## SrCd2GeSi (Fmm2)
AM05 results
near-Fermi-level density of states (DOS, window half-width ≈ 0.4 eV): 0.332 states/eV per atom

## Pt3Mg (Cmmm)
rev-vdW-DF2 results
remark: without LO-TO splitting
highest Γ-point phonon frequency: 274 cm-1

## W3Ti (P4/mmm)
HSE06 results
near-Fermi-level density of states (DOS, window half-width ≈ 0.2 eV): 0.672 states/eV per atom
Fermi velocity averaged over the Fermi surface: 6.740 10⁵ m/s

## Mo3C2 (C2/m)
HISS+SOC results
calculated E_gap: 0.00 eV
expt.: Mo3C2 (complex hexagonal, P63/mmc): band gap 0 eV (a metal, no gap)

## B3N2P (I-4m2)
LDA results
calculated E_gap: 1.44 eV

## Mg3ZnS3Te (R3m), on the lattice of Cd3ZnS3Te
PBEsol+U results
calculated smallest valence-to-conduction band gap at the same k-point: 1.681 eV

## BaPd2Au (R-3m)
SCAN results
remark: doubtful: it includes the strain energy of another functional's geometry
heat of formation: -0.58 eV per atom

## FeSi2 (P4/mmm), +2% uniaxial strain along [001]
vdW-DF3-opt1 results
near-Fermi-level density of states (DOS, window half-width ≈ 0.2 eV): 0.411 states/eV per atom
Fermi velocity averaged over the Fermi surface: 2.511 10⁵ m/s
E_strained − E_unstrained: 6.304 meV/atom
longitudinal stress in uniaxial tension (+) or compression (−): 8.130 GPa

## ordered SrMgAuSi1.5Ge0.5 (C2)
AM05 results
remark: doubtful: it includes the strain energy of another functional's geometry
formation energy referenced to the I-4m2 phases of SrMgAuSi2 and SrMgAuGe2: -0.488 meV/atom

## Ba2CuZnGe2 (P-6m2)
PBEsol results
stiffness matrix element C33: 77.88 GPa
stiffness matrix element C44: 26.99 GPa
ħω_p (directional average): 3.180 eV
ab-plane unscreened plasma frequency: 3.870 eV
direction-averaged ρλ: 27.64 10⁻¹⁶ Ω m²
ρ0λ within the basal plane: 19.00 10⁻¹⁶ Ω m²

## Ta4GeSiN2 (P-6m2), on the lattice of V4GeSiN2
PBEsol results
near-Fermi-level density of states (DOS, window half-width ≈ 0.2 eV): 0.478 states/eV per atom

## Cs3RbBr4 (Cmmm), +3% uniaxial strain along [001]
r²SCAN results
average volume per atom: 47.5 A^3/atom

## Ta2CrCo (Fm-3m)
MACE-MPA-0 (machine-learned potential) results
average volume per atom: 14.6 A^3/atom

## Cu7Si (Fm-3m)
r2SCAN+rVV10 results
average volume per atom: 11.4 A^3/atom

## Sc2PtCuAl4 (Amm2)
r²SCAN results
λe-ph: 0.218
electron MFP at 300 K: 11.53 nm

## ZrTiPd (P4/nmm)
BLYP results
average volume per atom: 19.0 A^3/atom

## MgLu2TiO6 (R-3)
PET-OMAD-S (machine-learned potential) results
Hill-averaged shear modulus GH: 64.84 GPa
Hill Young's modulus EH: 166.5 GPa
stiffness matrix element C11: 233.5 GPa
stiffness matrix element C12: 108.3 GPa
stiffness matrix element C13: 68.50 GPa
stiffness matrix element C33: 207.4 GPa

## LiCa2NTe (P4/mmm)
revTPSS results
heat of formation: -1.15 eV per atom

## BaMgCO3F2 (P63/m)
HSE06+BSE results
Eb (lowest direct exciton): 3.302 eV
index of refraction n at a wavelength of 589 nm accounting for electron-hole attraction: 1.689

## Fe6Ni3SiGe2 (Imm2)
PBEsol results
near-Fermi-level density of states (DOS, window half-width ≈ 0.4 eV): 0.839 states/eV per atom
near-EF spin polarization: -41.49 %
Hill-averaged shear modulus GH: 51.76 GPa
Hill Young's modulus EH: 143.1 GPa
maximum phonon frequency at Γ (simulation cell): 325.1 cm-1
largest atomic spin magnetic moment: 2.590 Bohr magnetons

## Li2GeSe2Te (Imm2), (001) plane strained biaxially by -1.5%
AM05 results
average volume per atom: 25.5 A^3/atom

## VWP2 (P-3m1)
r²SCAN results
cell parameter a: 3.174 Å
cell length c: 6.329 Å
crystal density: 8.925 g/cm³
average nearest-neighbor distance: 2.402 Å

## Ru4NiRh3P4 (P-43m)
PBEsol results
remark: doubtful
near-Fermi-level density of states (DOS, window half-width ≈ 0.4 eV): 0.737 states/eV per atom

## Ta2PtPd (Cmmm)
r²SCAN results
electrical resistivity at 300 K: 13.5 μΩ-cm

## LaYInAl (F-43m)
PBEsol results
bulk modulus: 60 GPa

## B2CSe (I-42d)
PBEsol results
heat of formation: 0.04 eV per atom

## ScRuCoP2 (I-4m2)
r²SCAN results
electrical resistivity at 300 K: 20.8 μΩ-cm

## Mn2CoAl (F-43m), ε = +1% along [001], all other strain components zero
HSE06 results
magnetic moment per atom: 2.02 Bohr magnetons per atom
expt.: Mn2CoAl (F-43m): net moment 0.482 μB/atom (on a polycrystal)

## Zr2TaRu6Al3 (Cmmm)
PBEsol results
near-Fermi-level density of states (DOS, window half-width ≈ 0.4 eV): 0.447 states/eV per atom
Hill-averaged shear modulus GH: 95.56 GPa
Hill Young's modulus EH: 250.4 GPa
Voigt-Reuss-Hill Poisson ratio ν_VRH: 0.310
polycrystalline P-wave velocity: 5.956 km s⁻¹
transverse acoustic velocity vT in polycrystalline form: 3.124 km s⁻¹

## Ba3SSe2 (Immm)
r²SCAN results
remark: without LO-TO splitting
highest Γ-point phonon frequency: 179 cm-1

## LaPdCuZn (R3m)
PBEsol results
elastic Debye temperature θD: 244.8 K

## CdHg2S2Se (Cmc21)
PET-OMAD-S (machine-learned potential) results
Hill-averaged shear modulus GH: 14.30 GPa
Hill Young's modulus EH: 39.52 GPa
Voigt-Reuss-Hill Poisson ratio ν_VRH: 0.382
polycrystalline P-wave velocity: 3.287 km s⁻¹
transverse acoustic velocity vT in polycrystalline form: 1.436 km s⁻¹
elastic Debye temperature θD: 162.5 K